DFT results

Task: estimate the PET-OMAD-S (machine-learned potential) result for chalcopyrite copper indium diselenide.
Answer: volume 24 Å³ per atom
When it is measured, the volume is 24.30 Å³/atom (293 K, diffraction).

Q: What does DFT (r2SCAN) give for In incorporated on the Ta sublattice in hexagonal TaWS₂Se₂ (space group P6̄m2, hexagonal) (1 in 4) (remark: doubtful: it includes the strain energy of another functional's geometry)?
A: The substitution energy is 3.7 eV.

Task: estimate the DFT-PBEsol result for monoclinic SnGeSi₂O₈ (space group Pm, monoclinic).
Answer: mean electron effective mass 0.33 electron masses

Task: estimate the PBE+U result for a neutral O monovacancy (site 1 of 6) in orthorhombic Ba₂SrTi₃O₉ (space group Amm2, orthorhombic) (30-atom cell).
Answer: net spin moment of the cell 2 μB and largest spin moment on one atom 0.328 μB

Task: estimate the PBEsol+D3(BJ) result for a neutral Ge monovacancy in trigonal Pb₃C₂Ge (space group P3m1, trigonal) (24-atom cell).
Answer: density of states within about 0.4 eV of the Fermi level 0.277 states/eV per atom

Task: estimate the DFT (LDA) result for tetragonal Pd₄Ga₁₉Pb (space group P4/m, tetragonal) (remark: doubtful).
Answer: density of states within about 0.4 eV of the Fermi level 0.265 states/eV per atom

Q: What does DFT-PBE give for orthorhombic InGaAs₂ (space group Pmc2₁, orthorhombic)?
A: The volume is 27 Å³ per atom.

Q: What does DFT-PBEsol give for a slab model of the (100) surface of LaMnAs (about 8 Å thick (on the ordered crystal's own axes))?
A: The work function is 2.7 eV.

Q: What does MS2 give for tetragonal AlGaP₂ (space group P4̄m2, tetragonal)?
A: The volume is 21 Å³ per atom.

Task: estimate the SevenNet-0 (machine-learned potential) result for C incorporated on the N sublattice (next to 1 Al and 3 Ga) in trigonal GaAlN₂ (space group P3m1, trigonal) (1 in 18).
Answer: substitution energy 3.2 eV

Q: What does DFT (LDA) give for the (100) face of monoclinic CuAl₆ (space group C2/m, monoclinic) (5.6 Å film) (remark: doubtful: it includes the strain energy of another functional's geometry)?
A: The surface energy is 1.1 J/m².

Q: What does DFT-PBEsol give for the (110) surface of chalcopyrite CuInS2 (space group I-42d) (5.9 Å film)?
A: The ionization potential is 5.1 eV.
In the lab, CuInS2 (I-42d) shows an ionisation energy of 5.05 eV.

Task: estimate the PBE+D3 result for rhombohedral Cd₃SSe₂ (space group R3, rhombohedral) (remark: doubtful: it includes the strain energy of another functional's geometry).
Answer: formation energy -0.7 eV per atom

Task: estimate the BLYP result for a neutral N monovacancy (next to 3 Hf, 1 Ti and 2 Zr) in triclinic Hf₃ZrTi₂N₆ (space group P1̄, triclinic) (24-atom cell, from the pure elements) (remark: doubtful: it includes the strain energy of another functional's geometry).
Answer: formation energy 3.4 eV

Task: estimate the DFT-PBEsol result for the (0001) surface of 4H-Au (space group P63/mmc) (11.9 Å film).
Answer: surface energy 1.0 J/m²
As measured, Au (fcc, Fm-3m) has a mean surface energy of 1.4 J/m² (solid surface tension).

Task: estimate the DFT-PBE result for Sb incorporated on the Si sublattice (next to 2 C) in orthorhombic Si₄CGe₃ (space group Amm2, orthorhombic) (1 in 16).
Answer: lattice constant a 3.843 Å, lattice constant b 7.510 Å, lattice constant c 10.66 Å, mean distance from the doped site to its 2 nearest neighbours 2.689 Å and change in volume per atom 2.130 %

Q: What does DFT-PBEsol give for the (11-20) surface of InBP2 (space group R3m) (7.3 Å film)?
A: The surface energy is 0.2 J/m².

Q: What does PBE+D3(BJ) give for a sheet of PbSn3O4 (space group P4mm) (3 layers)?
A: The calculated smallest direct gap is 0.496 eV.

Task: estimate the DFT (r2SCAN) result for Ge incorporated on the Si sublattice (10-fold site) in monoclinic Ti₃NiSi₄ (space group Pm, monoclinic) (6.25% Ge).
Answer: density of states within about 0.4 eV of the Fermi level 0.510 states/eV per atom

Q: What does rev-vdW-DF2 give for tetragonal LiSb (space group P4/mmm, tetragonal) (remark: doubtful)?
A: The density of states within about 0.4 eV of the Fermi level is 0.363 states/eV per atom.

Task: estimate the DFT-PBEsol result for Sn incorporated on the Al sublattice in trigonal ScGa₂AlN₄ (space group P3m1, trigonal) (1 in 4).
Answer: calculated widest gap near the Fermi level 1.855 eV and calculated gap between filled and empty levels 0.000 eV

Task: estimate the SevenNet-l3i5 (machine-learned potential) result for the (110) face of orthorhombic HfTiSi₄ (space group F222, orthorhombic) (4.2 Å film).
Answer: surface energy 1.9 J/m²

Q: What does DFT (r2SCAN) give for a neutral interstitial Li atom in trigonal Ga₆N₅P (space group P3m1, trigonal) (36-atom cell)?
A: The largest shift of a host atom is 0.110 Å.

Q: What does HSEsol give for the (112̄0) face of wurtzite indium arsenide (space group P6₃mc, hexagonal) (10.7 Å film)?
A: The calculated band gap is 1.4 eV.
In the lab, InAs (wurtzite, P63mc) shows a band gap of 0.44 eV (nanostructure, 300 K, polarized photocurrent spectroscopy).

Q: What does DFT-PBEsol give for orthorhombic HfSc₂N₃ (space group Immm, orthorhombic)?
A: The formation energy is -2.1 eV per atom.

Task: estimate the DFT-PBEsol result for trigonal Si₃Ge₅ (space group P3m1, trigonal).
Answer: lattice constant a 3.943 Å and lattice constant c 12.94 Å

Task: estimate the DFT (r2SCAN) result for monoclinic Hf₃Ti₃Mo₂N₄ (space group C2, monoclinic).
Answer: formation energy -1.2 eV per atom

Task: estimate the rVV10 result for a nanosheet of hexagonal WSeTe (space group P6₃mc, hexagonal) (3 layers) (remark: doubtful).
Answer: ionization potential 5.4 eV

Task: estimate the DFT-PBEsol result for Bi substituting for Hf in HfZr3N4 (space group Cmmm) (1 in 4).
Answer: density of states within about 0.4 eV of the Fermi level 0.317 states/eV per atom

Q: What does DFT (LDA) give for triclinic Ga₆PNAs₃Sb (space group P1, triclinic)?
A: The density of states within about 0.4 eV of the Fermi level is 0.090 states/eV per atom.

Task: estimate the PBE+D3(BJ) result for AlB2-type MgB2 (space group P6/mmm).
Answer: density of states within about 0.2 eV of the Fermi level 0.233 states/eV per atom and mean Fermi velocity 8.301 10⁵ m/s

Q: What does DFT-PBEsol give for a neutral Ta vacancy in a sheet of TaNbS2Se2 (36-atom cell, from the pure elements)?
A: The formation energy is 4.0 eV.